{"compound": "GdPd2Al3", "space_group": "P6/mmm, hexagonal", "method": "mBEEF", "electronic DOS in a window of about ±0.2 eV centered on the Fermi energy [states/eV per atom]": 0.439, "spin polarization around the Fermi energy [%]": -10.84, "maximum local spin moment [Bohr magnetons]": 6.934}
{"compound": "C12H10Cl2CdN2O4", "space_group": "P-1", "method": "LDA", "remark": "doubtful", "effective mass of electrons [mₑ]": 5.17}
{"compound": "Hf3Fe4In", "space_group": "R-3m, rhombohedral", "method": "r²SCAN", "average volume per atom [Å^3/atom]": 15.0}
{"compound": "Ac2SeTeCl2", "space_group": "P-3m1", "method": "GGA-PBEsol", "remark": "doubtful", "low-frequency dielectric constant": 30.1}
{"compound": "α-V2O5", "system": "shear strain of +1.5% between the [010] and [001] directions", "method": "revPBE0", "calculated band gap Eg [eV]": 4.02, "experimental value": "unstrained V2O5 (orthorhombic Pmmn): optical gap 2.11 eV (powder, 300 K, UV-vis diffuse reflectance)"}
{"compound": "Mn8Co10NiPd", "space_group": "I4/mmm, tetragonal", "system": "under an applied pressure of 5 GPa", "method": "GGA-PBEsol", "unit-cell edge length a [Å]": 3.923, "lattice parameter c [Å]": 28.34, "density ρ [g/cm3]": 9.090, "average nearest-neighbor distance [Å]": 2.395, "minimum distance from Co to its nearest neighbors [Å]": 2.347, "longest Co–X distance (X = first-shell neighbor) [Å]": 2.798}
{"compound": "Ni3AgSn2Sb", "space_group": "Cm, monoclinic", "system": "ε_biax = +3% in the (100) plane", "method": "r²SCAN", "electronic DOS in a window of about ±0.2 eV centered on the Fermi energy [states/eV per atom]": 0.431, "energy relative to the unstrained structure [meV/atom]": 13.89, "avg. in-plane stress (+ = tension) [GPa]": 4.105}
{"compound": "VSi", "space_group": "Fm-3m", "method": "OFR2", "average volume per atom [Å^3/atom]": 14.3}